Calculated properties

BiGa2S4 (P4/nnc, no. 126) by r²SCAN => volume per atom 25 Å^3/atom
Cr3B4 (Immm, no. 71) by r²SCAN => volume per atom 8 Å^3/atom [lab value: volume = 8.20 Å³/atom (diffraction)]
ordered Hg0.5Cd0.25Zn0.25S (I-4, no. 82) by r²SCAN+rVV10 => volume per atom 24 Å^3/atom
Cs2NaSbCl6 double perovskite by r²SCAN+rVV10 => volume per atom 30 Å^3/atom
Hg3P8 (P-3m1, no. 164) by r²SCAN+D4 => volume per atom 26 Å^3/atom
Sc2CBi (P63/mmc, no. 194) by r²SCAN => volume per atom 19 Å^3/atom
Be2Ge2As3P (C2) by HSE => volume per atom 19 Å^3/atom
YNiGe2 (Cmcm, no. 63) by r²SCAN => volume per atom 18 Å^3/atom
Zr5AuIn2 (P4/mmm) by GGA-PBEsol => volume per atom 21 Å^3/atom
Sr2CaRh (Cmcm, no. 63) by r²SCAN+rVV10 => volume per atom 34 Å^3/atom
SrGa2O4 (P21/m) by r²SCAN => volume per atom 12 Å^3/atom [lab value: SrGa2O4 (P21/c): volume = 14.42 Å³/atom (diffraction)]
Pt2CuAl (P4/mmm, no. 123) by r²SCAN => volume per atom 14 Å^3/atom
Sc2V4O9 (P-3c1, no. 165) by r²SCAN => volume per atom 11 Å^3/atom
CaFe2O4-type CaGa2O4 by r²SCAN+rVV10 => volume per atom 10 Å^3/atom [lab value: CaGa2O4 (P21/c): volume = 13.29 Å³/atom (diffraction)]
Pd2InTe (P21/c, no. 14) by r²SCAN => volume per atom 21 Å^3/atom
Na2Se2 (P63/mmc, no. 194) by r²SCAN+rVV10 => volume per atom 25 Å^3/atom
Zr2Fe3Al (P63/mmc, no. 194) by r²SCAN => volume per atom 15 Å^3/atom
Y2MgAg3 (P-3m1, no. 164) by r²SCAN => volume per atom 22 Å^3/atom
Zn(IO3)2·H2O (P21/c, no. 14) by r²SCAN0 => volume per atom 13 Å^3/atom
NiAs-type BaO (P63/mmc, no. 194) by r²SCAN0 => volume per atom 20 Å^3/atom
Sr3Mo2O7 (C2/c) by r²SCAN+U => volume per atom 14 Å^3/atom
orthorhombic DyCrO3 by r²SCAN+U => volume per atom 11 Å^3/atom [lab value: volume = 10.97 Å³/atom (diffraction)]
Ag2HgSnTeS3 (P1, no. 1) by HSEsol => volume per atom 26 Å^3/atom
CaAl2P2 (P63/mmc, no. 194) by r²SCAN+rVV10 => volume per atom 21 Å^3/atom